First-principles data

Task: estimate the GGA-PBE result for tetragonal ordered Cd0.5Zn0.5Te (I4/mcm).
Answer: formation energy 0.0 eV per atom

Q: What does MACE-MPA-0 (machine-learned potential) give for Y2Sc2AlInSb6 (P2/m)?
A: The shear modulus (Hill average) is 26.86 GPa, the Young's modulus (Hill average) is 69.28 GPa, the Poisson's ratio (Hill average) is 0.290, the longitudinal speed of sound in a polycrystal is 3.978 km/s, the transverse speed of sound in a polycrystal is 2.165 km/s and the elastic Debye temperature is 238.1 K.

In the lab, unstrained TiO2 (rutile, P42/mnm) shows a band gap of 3.03 eV.
Task: estimate the GW (G0W0 from PBE) result for rutile (TiO2) (uniaxial strain ε = +4.5% along [110]).
Answer: computed band gap 3.3 eV

Q: What does HSE06@PBE give for cubic Y2Mg3As4 (P-43m)?
A: The computed smallest direct gap is 2.392 eV.